First-principles data

DD-r2SCANH with spin-orbit coupling gives orthorhombic K2SnSe3 [Cmce, #64] a DD-r²SCANH E_g(min. direct) − E_g(fundamental) of 0.00 eV.

DFT (r2SCAN) predicts that orthorhombic Sc4MgAg3 [Pmmm, #47] has a compression modulus of 77 GPa.

DFT (r2SCAN) predicts that orthorhombic Y4Pt3Ga [Pmm2, #25] has a volume of 22.5 Å3/atom.

r2SCAN+rVV10 predicts that åkermanite (Ca2MgSi2O7) has a calculated energy gap of 5.18 eV. Experiment gives it an optical gap of 7.0 eV (roughly, between 10 K and room temperature, from the excitation spectra of Eu²⁺).

DFT (r2SCAN) predicts that rhombohedral Sc2SbS [R-3m, #166] has a calculated energy gap of 0.00 eV.

DFT (r2SCAN) predicts that the (101) surface plane of orthorhombic ZrRhCu [Pnma, #62] has a surface energy γ of 1.84 J m⁻².

DFT (r2SCAN) gives the (112) surface plane of tetragonal AgCuZnSnTe4 [I-4, #82] (remark: on the Te side of (112), next to Ag and Te) a r2SCAN dissociative adsorption energy of H2 (adjacent fragments) of 0.09 eV.

DFT (r2SCAN) predicts that GdAuAl2 [Cmcm] has a formation enthalpy of -0.70 eV atom⁻¹.